Calculated properties

Within Tersoff (force field), rhombohedral ordered Ge0.6Si0.4 (R3m, rhombohedral) (-2.4% biaxial strain in the (0001) plane) is found to have a mean atomic volume of 20.8 A^3/atom. Within GGA-PBEsol, monoclinic InCu2ScO4 (C2/m, monoclinic) (+2.4% biaxial strain in the (100) plane) is found to have a mean atomic volume of 13.6 A^3/atom. trigonal WSi3C4 (P3m1, trigonal) was studied in GGA-PBEsol, where its mean atomic volume equals 11.0 A^3/atom. rhombohedral Ni3CoSi8 (R-3m, rhombohedral) was studied in DFT-LDA, where its mean atomic volume equals 12.5 A^3/atom. Within CHGNet 0.3.0 (machine-learned potential), orthorhombic Bi2NbO6 (Pbca, orthorhombic) (at 20 GPa) is found to have a mean atomic volume of 11.8 A^3/atom. Experiment gives Bi2NbO6 (Pbca) at ambient pressure a volume of 13.63 Å³/atom (295 K, diffraction). Within PET-OMat-S+D3(BJ) (machine-learned potential), trigonal BaCl2 (P-3m1, trigonal) is found to have a mean atomic volume of 36.9 A^3/atom. Experimentally, BaCl2 (Fm-3m) has a volume of 32.95 Å³/atom (diffraction). tetragonal GeBiSbS4 (I-4m2, tetragonal) was studied in GGA-PBE, where its mean atomic volume equals 24.2 A^3/atom. Within r2SCAN meta-GGA, hexagonal YAlO3 (P63/mmc) (at 4 GPa) is found to have a mean atomic volume of 11.5 A^3/atom. When YAlO3 (P63/mmc) at ambient pressure is measured, the volume is 12.34 Å³/atom (diffraction). orthorhombic Nb4CN3 (Pmn21, orthorhombic) was studied in PET-MAD-S 1.6 (machine-learned potential), where its mean atomic volume equals 10.9 A^3/atom. Within DFT-LDA, cubic ZnLi3 (Fm-3m, cubic) is found to have a mean atomic volume of 14.6 A^3/atom. tetragonal ZnCd2Te3 (I-4m2, tetragonal) (-3% uniaxial strain along [001]) was studied in DFT-LDA, where its mean atomic volume equals 31.1 A^3/atom. rock-salt LiH (-2% biaxial strain in the (001) plane) was studied in AM05, where its mean atomic volume equals 7.8 A^3/atom. In the lab, unstrained LiH (Fm-3m) shows a volume of 8.16 Å³/atom (diffraction). trigonal MnCr2Sb3 (P-3m1, trigonal) was studied in SevenNet-0 (machine-learned potential), where its mean atomic volume equals 20.4 A^3/atom. Within GGA-PBEsol, orthorhombic TaAgCs2S4 (Fddd, orthorhombic) is found to have a mean atomic volume of 31.5 A^3/atom. In experiments on it, the volume is 32.40 Å³/atom (diffraction). trigonal ordered Cd0.5Zn0.5S (P3m1, trigonal) was studied in CHGNet 0.3.0 (machine-learned potential), where its mean atomic volume equals 23.2 A^3/atom. Within GGA-PBEsol, trigonal PbSn2Te3 (P-3m1, trigonal) is found to have a mean atomic volume of 32.4 A^3/atom. Within PET-OMAD-S (machine-learned potential), tetragonal Sn5PbBa4O15 (P4/mmm, tetragonal) (-1% biaxial strain in the (001) plane) is found to have a mean atomic volume of 13.8 A^3/atom. Within GGA-PBEsol, rhombohedral ordered CdS0.5Se0.5 (R-3m, rhombohedral) is found to have a mean atomic volume of 20.9 A^3/atom. hexagonal SbI3 (P63, hexagonal) was studied in DFT-LDA, where its mean atomic volume equals 38.2 A^3/atom. Experimentally, SbI3 (R-3) has a volume of 42.20 Å³/atom (diffraction). trigonal Zn3S2Se (P3m1, trigonal) (+2% biaxial strain in the (0001) plane) was studied in PET-OMat-S (machine-learned potential), where its mean atomic volume equals 21.9 A^3/atom. Within PET-OMat-S (machine-learned potential), rhombohedral GaYN2 (R-3m, rhombohedral) is found to have a mean atomic volume of 12.2 A^3/atom. Within MACE-MPA-0 (machine-learned potential), monoclinic AlIn2ScO6 (Cm, monoclinic) (remark: doubtful: it relaxed to a cell whose proportions differ from the given one's by over 8%) is found to have a mean atomic volume of 13.0 A^3/atom. hexagonal HfSiC2 (P63mc, hexagonal) was studied in PET-MAD-S 1.6 (machine-learned potential), where its mean atomic volume equals 13.1 A^3/atom. Within MACE-MPA-0 (machine-learned potential), trigonal Mo2WN3 (P-3m1, trigonal) (-1% uniaxial strain along [1-100]) is found to have a mean atomic volume of 9.9 A^3/atom. rhombohedral TiNbC2 (R-3m, rhombohedral) was studied in PET-OMat-S (machine-learned potential), where its mean atomic volume equals 10.8 A^3/atom. Within MACE-MPA-0 (machine-learned potential), trigonal AlIn2N3 (P-3m1, trigonal) (at 4 GPa) is found to have a mean atomic volume of 11.2 A^3/atom. tetragonal ordered Ge0.2Si0.8C (I-4, tetragonal) (-3% uniaxial strain along [110]) was studied in PET-MAD-S 1.6+D3(BJ) (machine-learned potential), where its mean atomic volume equals 10.4 A^3/atom. Ti2N2ClBr (Pmm2) (+1.5% biaxial strain in the (001) plane) was studied in MACE-MPA-0+D3(BJ) (machine-learned potential), where its mean atomic volume equals 17.6 A^3/atom. Within MACE-MPA-0 (machine-learned potential), KAlRu2O6 (Imm2) (-0.5% biaxial strain in the (001) plane) is found to have a mean atomic volume of 11.1 A^3/atom. rhombohedral HfCs2Cl3Br3 (R3m, rhombohedral) (at 3 GPa) was studied in GGA-PBEsol, where its mean atomic volume equals 28.3 A^3/atom. rock-salt RbBr (Fm-3m, cubic) (at 3 GPa) was studied in PBE+SOC, where its mean atomic volume equals 36.5 A^3/atom. In the lab, RbBr (Fm-3m) at ambient pressure shows a volume of 40.65 Å³/atom (diffraction). Within GGA-PBE, Li16Nb2N8O (R-3) (-1.6% biaxial strain in the (0001) plane) is found to have a mean atomic volume of 9.5 A^3/atom.